Calculated properties

Calculations on tetragonal PdCoIn$_4$ (P4/mmm, #123) with PBEsol yield a DOS near E$_F$ (about ±0.2 eV) of 0.611 states/eV per atom, a Hill shear modulus of 33.34 GPa, a Young's modulus E in the Hill approximation of 89.69 GPa, a stiffness matrix element C11 of 140.5 GPa, a stiffness matrix element C12 of 73.85 GPa and a stiffness matrix element C13 of 74.68 GPa.

With PET-OMat-S (machine-learned potential), we obtain for orthorhombic BaSr$_2$Ag$_4$ (Immm, #71) a lowest zone-centre optic mode frequency (negative when imaginary) of 44.02 cm⁻¹.

With PBEsol+DMFT, we obtain for CrMg2AuN (P4/mmm) (remark: not the ground state) a largest long-lived d-shell local moment in the paramagnetic state of 3.537 μB and a maximum instantaneous local moment of a d shell of 3.736 μB.

With r²SCAN, we obtain for cubic ReNiSn (P$\bar{4}$3m, #215) (at 20 GPa) a volume per atom of 15.3 Å³ per atom.

With rev-vdW-DF2, we obtain for orthorhombic LiHTe (Pmc2$_1$, #26) ((100) plane strained biaxially by +2.25%) a calculated bandgap energy of 1.88 eV.

With PET-OMat-S (machine-learned potential), we obtain for FePd4Pt4 (C2/m) a Hill shear modulus of 61.20 GPa, a Young's modulus E in the Hill approximation of 159.9 GPa, a Voigt-Reuss-Hill Poisson ratio ν$_{VRH}$ of 0.307, a polycrystalline P-wave velocity of 3.772 km/s, an isotropic aggregate V$_S$ of 1.992 km/s and a Debye temperature Θ$_D$ from the average sound velocity of 268.3 K.

With HSE06+D3, we obtain for rhombohedral LiH$_3$N$_3$C$_3$Se$_3$Cl (R3m, #160) (at 8 GPa) a volumetric change of -21.64 %.

Calculations on hexagonal SrO (P6$_3$/mmc, #194) ((11$\bar{2}$0) plane strained biaxially by +2%) with PET-OMat-S+D3(BJ) (machine-learned potential) yield an E$_{strained}$ − E$_{unstrained}$ of 8.075 meV/atom and an average in-plane stress (tensile positive) of 3.650 GPa.

Calculations on monoclinic HfSn$_2$S$_4$Se$_2$ (C2/m, #12) with r²SCAN+D3(BJ) yield an E$_{form}$ of -0.89 eV/atom.

With PET-OMat-S (machine-learned potential), we obtain for orthorhombic CoPd$_5$ (Cmmm, #65) a volume per atom of 14.7 Å³ per atom.

With revTPSS, we obtain for tetragonal Ta$_2$Ag$_3$ (I4/mmm, #139) a calculated bandgap energy of 0.00 eV.

With r²SCAN, we obtain for alpha-AgSbS$_2$ (C2/c, #15) ((100) plane strained biaxially by +1.2%) a volume per atom of 24.5 Å³ per atom. Experimentally, unstrained AgSbS2 (C2/c) has a volume of 23.17 Å³/atom (diffraction).

Calculations on tetragonal Fe$_5$GaAl$_2$ (P4$_2$/mmc, #131) with PET-OMat-S (machine-learned potential) yield a Hill shear modulus of 59.48 GPa, a Young's modulus E in the Hill approximation of 146.1 GPa, a highest Γ-point phonon frequency of the simulation cell of 381.7 cm⁻¹, a total-energy difference E − E(ordered I4/mmm) of 1.503 meV/atom and a Voigt-Reuss-Hill Poisson ratio ν$_{VRH}$ of 0.228.

With PET-OMat-S (machine-learned potential), we obtain for hexagonal MgTa$_4$InC$_2$ (P$\bar{6}$m2, #187) a volume per atom of 15.9 Å³ per atom.

With LDA, we obtain for monoclinic Ta$_2$S$_8$ICl (C2, #5) (remark: doubtful: it includes the strain energy of another functional's geometry) an E$_{form}$ of -0.85 eV/atom.

With PBEsol, we obtain for orthorhombic Ta$_2$P (Pnma, #62) a DOS near E$_F$ (about ±0.4 eV) of 0.563 states/eV per atom.